When Ca₃In₂Te₄ in P3̄m1 is calculated with HSE06, the calculated band gap is 0.9 eV.

When BiSBr in Pnma is calculated with r²SCAN, the formation energy is -0.6 eV per atom. Measurements on it find a formation enthalpy of -168 kJ/mol (give or take 0.02, at 298 K, from decomposition pressures).

When Li3MnH5 in P4/mbm is calculated with r²SCAN, the calculated band gap is 0.0 eV.

We ran r2SCAN+U on La₂MnO₄ in Cmce and found that its formation energy is -3.2 eV per atom.

We ran HSE06 on K₂PdCl₄ in P4/mmm and found that its calculated least direct gap is 3.12 eV. Measurements on it find an optical gap of 1.83 eV (single crystal, 8 K, optical absorption).

When BeCN₂ in Cmc2₁ is calculated with r2SCAN, harmonic, the lowest optical phonon at Γ (negative if imaginary) by r2SCAN is 273 cm⁻¹, the highest phonon at Γ without the LO shift by r2SCAN is 1487 cm⁻¹, the lowest phonon among the waves that double the cell (negative if imaginary) by r2SCAN is 64 cm⁻¹, the most imaginary phonon (negative, or 0 if there is none) by r2SCAN is 0 cm⁻¹, the top of the phonon spectrum by r2SCAN is 1630 cm⁻¹ and the mean phonon frequency by r2SCAN is 769 cm⁻¹.

We ran PBE0 on Li₅Cr₈Mo₃O₁₉ in P1 and found that its calculated band gap is 3.4 eV.

When Re₃OsIrAl₅ in P4mm is calculated with r²SCAN, the formation energy is -0.5 eV per atom.

We ran rev-vdW-DF2 on K3GaAs2 in Ibam and found that its formation energy is -0.5 eV per atom.

We ran r2SCAN+U on RbNiO₂ in I4̄2d and found that its volume is 16 Å³ per atom.

When PbFCl-type EuIF is calculated with r2SCAN+U, with Eu²⁺ and U = 5 eV, the position of the lowest empty 4f level by r2SCAN+U is 11.5 eV and the position of the highest filled 4f level by r2SCAN+U is 0.8 eV.

When BaAgSn in P6₃/mmc (no spin) is calculated with r²SCAN, the shear modulus is 15 GPa and the Young's modulus is 40 GPa.

We ran r2SCAN+rVV10 on RhSeI in P3m1 and found that its density is 7.00 g/cm³, its energy above competing phases is 73 meV/atom and its cohesive energy is 3.70 eV/atom.

When InBr in Cmcm is calculated with PBE, the calculated band gap is 1.3 eV. When it is measured, the band gap is 2.13 eV (single crystal, 2 K, wavelength-modulated absorption).

When marinite Li₂Fe(SO₄)₂ is calculated with r²SCAN, the formation energy is -1.8 eV per atom.

When SrCaSb in Pnma is calculated with r2SCAN+rVV10, the density is 4.11 g/cm³, the energy above competing phases is 86 meV/atom, the cohesive energy is 3.36 eV/atom and the states at Fermi level is 0.22 per eV per atom.